Simulation summary

- ordered Sr0.2Ca0.8Ag in P4/mmm, -0.5% biaxial strain in the (001) plane: HISS DOS near E_F (about ±0.2 eV) 0.591 states/eV per atom
- Ta2W3 in R-3m: LAK DOS near E_F (about ±0.2 eV) 0.586 states/eV per atom
- Ir3Te4 in R-3m: LDA DOS near E_F (about ±0.2 eV) 0.939 states/eV per atom
- NbRuIrCu in Pmmm, +1.2% biaxial strain in the (001) plane: GGA-PBEsol DOS near E_F (about ±0.2 eV) 0.898 states/eV per atom, mean magnitude of the group velocity on the Fermi surface 2.973 10⁵ m/s, elastic strain energy 4.146 meV/atom, direction-averaged in-plane stress σ_ip (positive for tension) 4.227 GPa
- V6CrGe in Pm-3, at 9 GPa: r²SCAN DOS near E_F (about ±0.2 eV) 0.735 states/eV per atom
- CaMn2P2 in I4/mmm, -1% biaxial strain in the (001) plane: HSE06 DOS near E_F (about ±0.2 eV) 0.184 states/eV per atom, spin polarisation near the Fermi level 2.06 %, largest local spin magnetic moment μ_spin 1.973 Bohr magnetons [expt.: CaMn2P2 (P-3m1): ordered moment = 4.2 μB (for Mn, give or take 0.5, at a low temperature, by neutron diffraction, on a single crystal)]
- ScCuAl4Ge2 in R-3m: vdW-DF2 DOS near E_F (about ±0.2 eV) 0.208 states/eV per atom
- Ni5Cu in P-6m2: GGA-PBEsol DOS near E_F (about ±0.2 eV) 1.695 states/eV per atom, spin polarisation near the Fermi level -77.92 %, largest local spin magnetic moment μ_spin 0.634 Bohr magnetons, magnetocrystalline anisotropy energy (MAE, easy axis positive) -0.032 meV/atom, MCA energy density (+ easy axis, − easy plane) -0.486 MJ/m³, orbital magnetic moment of the most magnetic element 0.044 Bohr magnetons
- NbSiSe in P4/nmm: LDA DOS near E_F (about ±0.2 eV) 0.446 states/eV per atom
- Ti3VN4 in Cmmm, -2.25% biaxial strain in the (001) plane: r²SCAN DOS near E_F (about ±0.2 eV) 0.453 states/eV per atom, elastic strain energy 19.84 meV/atom, direction-averaged in-plane stress σ_ip (positive for tension) -15.45 GPa
- ScPt6Cd in P4/mmm, on the lattice of ScPt6Zn: GGA-PBEsol DOS near E_F (about ±0.2 eV) 0.782 states/eV per atom, arithmetic mean of the Voigt and Reuss shear moduli 105.4 GPa, VRH Young's modulus 280.3 GPa, C11 375.3 GPa, C12 217.9 GPa, C13 230.2 GPa
- ordered Ta3Ga0.5Al0.5 in P-6m2: HSEsol DOS near E_F (about ±0.2 eV) 0.906 states/eV per atom
- Ge6Si3C in R3m, +1.2% biaxial strain in the (0001) plane: GGA-PBEsol DOS near E_F (about ±0.2 eV) 0.061 states/eV per atom, elastic strain energy 3.288 meV/atom, direction-averaged in-plane stress σ_ip (positive for tension) 2.211 GPa
- PuAl2 in P6/mmm: r²SCAN+SOC (remark: not the ground state) DOS near E_F (about ±0.2 eV) 0.826 states/eV per atom, largest local spin magnetic moment μ_spin 4.917 Bohr magnetons, highest atom-resolved orbital moment m_L in absolute value 1.030 Bohr magnetons
- CaAlGe in P-6m2, on the lattice of BaAlGe: GGA-PBEsol DOS near E_F (about ±0.2 eV) 0.456 states/eV per atom, mean magnitude of the group velocity on the Fermi surface 6.193 10⁵ m/s
- ordered HgSi0.25Ge0.75 in R3m: WC DOS near E_F (about ±0.2 eV) 0.410 states/eV per atom